A free-standing 2D crystal of ordered Hf0.5Ti0.5S2 [No. 10] (2 layers) was studied in r²SCAN+D3(BJ), where its electron affinity equals 5.70 eV.

Within DFT-PBEsol, the (110) surface of Mg4ZnO5 [I4/mmm] (8.5 Å film) is found to have a mean distance to the nearest neighbour of 2.096 Å, a distance between the film's outermost nuclei of 6.505 Å and a shortest distance between two atoms of 2.083 Å.

HfGeSi4N8 [P1] was studied in PET-MAD-S 1.6 (machine-learned potential), where its energy of formation equals -1.02 eV per atom.

V_As⁰ (site 1 of 2) in ordered AlAs0.5Sb0.5 [No. 8] (32-atom cell) was studied in DFT-PBE, where its theoretical widest gap near the Fermi level equals 0.292 eV and its theoretical gap between filled and empty levels equals 0.000 eV.

Al1 Ga1 In3 N6 Sc1 [No. 8] was studied in DFT (LDA), where its theoretical band gap equals 0.98 eV.

A sheet of ScPd5I2 [I4/mmm] (1 layer) was studied in PBE+D3(BJ), where its work function equals 4.46 eV.

The (100) facet of Ga1 In2 P3 [No. 44] (8.0 Å film) was studied in DFT (LDA), where its ionization potential equals 5.41 eV.

The (100) facet of ordered PbSe0.2Te0.8 [No. 12] (13.2 Å film) was studied in PET-MAD-S 1.6 (machine-learned potential), where its surface energy equals 0.33 J/m².

Within HSEsol, V_S⁰ in ordered GeS0.25Te0.75 [No. 8] (32-atom cell) is found to have a theoretical gap between filled and empty levels of 0.094 eV.

ordered WSe0.5Te1.5 [No. 6] was studied in PBE+D3(BJ), where its energy of formation equals -0.17 eV per atom.

Zn_Al in Al1 O6 Y3 [No. 146] (1 in 4) was studied in mBJ, where its net spin moment of the cell equals 1 μB and its largest spin moment on one atom equals 0.173 μB.

Within PBE+D3, arsenic triselenide [No. 12] is found to have a theoretical band gap of 0.49 eV. When As2Se3 (amorphous) is measured, the optical gap is 1.76 eV (Tauc plot).

Au_Cd (site 3 of 4) in ordered CdS0.25Se0.75 [No. 160] (25% Au) was studied in DFT-PBEsol, where its lattice constant a equals 4.206 Å, its lattice constant c equals 41.39 Å, its mean distance from the doped site to its 4 nearest neighbours equals 2.522 Å and its change in volume per atom equals -3.373 %.

Within CHGNet 0.3.0 (machine-learned potential), In2 O3 S3 V2 [No. 5] is found to have a shear modulus (Hill average) of 16.88 GPa, a Young's modulus (Hill average) of 46.18 GPa and a Poisson's ratio (Hill average) of 0.368.

Within r²SCAN+D3(BJ), a free-standing 2D crystal of indium monotelluride [No. 194] (1 layer) is found to have a theoretical smallest direct gap of 2.018 eV. In experiments on InTe (P63/mmc), the band gap is 2.1 eV (film, 1 layer, scanning tunnelling spectroscopy).

The (001) facet of rutile-type silica (4.0 Å film) was studied in PBE+D4, where its surface energy equals 3.35 J/m². In the lab, SiO2 (phase not stated) shows a mean surface energy of 0.3 J/m².